Calculations on Cu4InGa3O8 (copper indium gallium oxide) (space group P-3m1, trigonal) with SevenNet-l3i5 (machine-learned potential) yield a mean atomic volume of 12.1 Å^3/atom.
Calculations on ordered W0.5Mo0.5S2 (space group Cm, monoclinic) (under biaxial strain of -1.2% in the (100) plane) with r2SCAN+D3(BJ) yield a mean atomic volume of 17.6 Å^3/atom.
Calculations on LiVS2 (lithium vanadium sulfide) (space group C2/m, monoclinic) with MACE-MPA-0 (machine-learned potential) yield a mean atomic volume of 15.4 Å^3/atom. Measurements on LiVS2 (P-3m1) find a volume of 15.19 Å³/atom (diffraction).
Calculations on the Ni-Mo compound NiMo3 (space group R-3m, rhombohedral) with PBE yield a mean atomic volume of 14.7 Å^3/atom.